First-principles data

r2SCAN run on HfS2 (space group P-3m1) finished: volume = 23.6 Å³ per atom
Meep, on r²SCAN run on B2 FeCo finished: wire-grid extinction ratio at 193 nm = 9.2 dB, wire-grid transmittance at 193 nm = 22 %
r²SCAN+U run on CuPO4 (space group C2/c) finished: lattice thermal conductivity along a at 300 K by the Boltzmann equation in r2SCAN+U = 20.98 W/(m K), lattice thermal conductivity along b at 300 K by the Boltzmann equation in r2SCAN+U = 8.46 W/(m K), lattice thermal conductivity along c at 300 K by the Boltzmann equation in r2SCAN+U = 13.60 W/(m K), lattice thermal conductivity in its best direction at 300 K by the Boltzmann equation in r2SCAN+U = 21.08 W/(m K), free path beyond which half of the heat is carried at 300 K by the Boltzmann equation in r2SCAN+U = 57.1 nm, mean lattice thermal conductivity with one isotope of each element at 300 K by the Boltzmann equation in r2SCAN+U = 14.29 W/(m K)
HSE06 run on Zn2Sn2SbP3 (space group C2) finished: calculated band gap = 1.05 eV
r2SCAN run on HfZr3N4 (space group Pm-3m) finished: density = 8.83 g/cm³, cohesive energy = 7.24 eV/atom, states at Fermi level = 0.322 per eV per atom
r2SCAN run on (210) W3Ni2N surface (space group P4132), non-spin-polarized finished: surface energy = 3.13 J/m²
r2SCAN run on (123) Ba3Ag3Cd8 surface (space group Immm) finished: work function = 3.06 eV
r2SCAN run on MgSn2O5 (space group Cc) finished: shear modulus = 76 GPa, Young's modulus = 198 GPa
strained cells' levels (r²SCAN, without spin-orbit coupling) run on t-LaVO4 finished: electrons' deformation potential = 0.8 eV
r²SCAN+rVV10 run on In2O3 (space group Pnma) finished: volume = 11.6 Å³ per atom [observed: In2O3 (R-3c): volume 12.61 Å³/atom (diffraction)]
r2SCAN run on rhombohedral Y2Fe17 (space group R-3m) finished: largest atomic moment = 2.91 μB, magnetisation = 1.92 T, size of the spin polarisation at Fermi level = 47 %, lead of parallel spins over the best other order = 151 meV per magnetic atom [observed: ordered moment 2.23 μB (for Fe, 10 K, neutron powder diffraction), saturation moment per atom 1.737 μB (10 K, neutron powder diffraction)]
r2SCAN run on Ti3NbN4 (space group Pm-3m) finished: resistivity at 300 K of a square wire 8 nm wide in r2SCAN, with any correction for spin-orbit coupling = 30.2 μΩ cm, Drude lifetime of the electrons at 300 K = 2.71 fs, phonon-limited resistivity at 77 K by Ziman's formula in r2SCAN, with any correction for spin-orbit coupling = 3.21 μΩ cm, plasma energy in r2SCAN = 8.38 eV, rise of the phonon-limited resistivity with temperature at 300 K in r2SCAN, with any correction for spin-orbit coupling = 0.391 % per K, ratio of the highest to the lowest resistivity by direction in r2SCAN, with any correction for spin-orbit coupling = 1.00
r2SCAN run on Ta4Al3 (space group P6/mmm) finished: volume = 16.6 Å³ per atom
r²SCAN+rVV10 run on (10-17) NaBiS2 surface (space group R-3m) finished: surface energy = 0.50 J/m²
HSE06 run on Pb2TiO(AsO4)2 (space group C2/c) finished: energy of formation = -1.70 eV per atom
r²SCAN+U+rVV10 run on K2Mn3Br8 (space group R-3m) finished: shear modulus = 9 GPa, Young's modulus = 24 GPa
Boltzmann equation in PET-MAD, on a structure that the potential relaxed and DFT didn't run on InAsO3 (space group Pnma), temperature: 300 finished: share of the lattice thermal conductivity that is tunnelling between modes at 300 K by the Boltzmann equation in a learned potential = 4.09 %, share of the heat-carrying phonons' scattering that is by four-phonon collisions at 300 K by the Boltzmann equation in a learned potential = 2.9 %, free path beyond which half of the heat is carried at 300 K by the Boltzmann equation in a learned potential = 38.4 nm, lattice thermal conductivity along a at 300 K by the Boltzmann equation in a learned potential = 7.91 W/(m K), lattice thermal conductivity along b at 300 K by the Boltzmann equation in a learned potential = 9.59 W/(m K), lattice thermal conductivity along c at 300 K by the Boltzmann equation in a learned potential = 9.82 W/(m K)
DD-r²SCANH with spin-orbit coupling run on MgCd2ZnSe4 (space group I-4) finished: excess of the least direct gap over the band gap by DD-r2SCANH = 0.00 eV
r2SCAN run on Hf2TiO6 (space group P42/mnm) finished: energy of formation = -3.62 eV per atom
r²SCAN+rVV10 run on Cu3TiTe4 (space group P-43m) finished: bulk modulus = 35 GPa
r²SCAN+rVV10 run on Na3Cd5 (space group I-4m2) finished: shear modulus = 15 GPa, Young's modulus = 40 GPa
Boltzmann equation in r²SCAN, with Be's mass set to 112.4 run on Cd3BeS4 (space group I-42m), temperature: 300, grain: 20, mass of: Be, mass: 112.4 finished: share of the lattice thermal conductivity that is tunnelling between modes at 300 K by the Boltzmann equation in r2SCAN, with one element's mass changed = 1.20 %, share of the heat-carrying phonons' scattering that is by four-phonon collisions at 300 K by the Boltzmann equation in r2SCAN, with one element's mass changed = 17.1 %, free path beyond which half of the heat is carried at 300 K by the Boltzmann equation in r2SCAN, with one element's mass changed = 126.2 nm, lattice thermal conductivity along a at 300 K by the Boltzmann equation in r2SCAN, with one element's mass changed = 8.94 W/(m K), lattice thermal conductivity along b at 300 K by the Boltzmann equation in r2SCAN, with one element's mass changed = 8.94 W/(m K), lattice thermal conductivity along c at 300 K by the Boltzmann equation in r2SCAN, with one element's mass changed = 8.22 W/(m K)
r²SCAN+rVV10 run on CaGa2Te4 (space group Cccm) finished: bulk modulus = 31 GPa
r2SCAN run on YFe2Ge2 (space group I4/mmm) finished: calculated band gap = 0.00 eV [observed: band gap 0 eV (ThCr2Si2 type, a metal, no gap)]